Computed values

r2SCAN run on rocksalt barium sulphide in Fm3̄m finished: volume = 33.2 Å³ per atom; vs experiment: volume 32.58 Å³/atom (diffraction)
rev-vdW-DF2 run on antifluorite magnesium germanide finished: volume = 21.7 Å³ per atom
LAK run on CsGdZnTe3 in Cmcm finished: volume = 38.8 Å³ per atom; vs experiment: volume 35.98 Å³/atom (153 K, diffraction)
RPBE run on vanadium(III) oxide chloride (VOCl) in Pmmn (remark: it relaxed far from the starting structure) finished: volume = 20.3 Å³ per atom; vs experiment: volume 16.44 Å³/atom (diffraction)
optB88-vdW run on wurtzite-derived Zn₂PN₃ finished: volume = 10.7 Å³ per atom
PBEsol run on zinc monoarsenide (ZnAs) in Pbca finished: volume = 19.0 Å³ per atom; vs experiment: volume 19.49 Å³/atom (300 K, diffraction)
r2SCAN run on pseudobrookite magnesium dititanate finished: volume = 11.4 Å³ per atom; vs experiment: volume 11.37 Å³/atom (diffraction)
revTPSS run on diiron phosphide (Fe₂P) in P6̄2m finished: volume = 10.7 Å³ per atom; vs experiment: volume 11.42 Å³/atom (85 K, diffraction)